Ba3PbTa2O9 (P-3m1) by DFT-LDA → calculated bandgap energy 2.69 eV
Cd4LaY (F-43m), on the lattice of Mg4LaY by HSE06 hybrid DFT → N(E) within ~0.2 eV of E_F 0.645 states/eV per atom
hexagonal ZnTe (P6₃mc, No. 186), +2% biaxial strain parallel to (112̄0) by HSE06 hybrid DFT (remark: without LO-TO splitting) → top zone-centre optical mode 170 1/cm [lab value: unstrained ZnTe (zinc blende, F-43m): highest zone-centre phonon 177 cm⁻¹ (single crystal, 300 K, off-resonance Raman)]
TlNaS (P3m1, No. 156) by PBEsol+D3(BJ) → incompressibility 26 GPa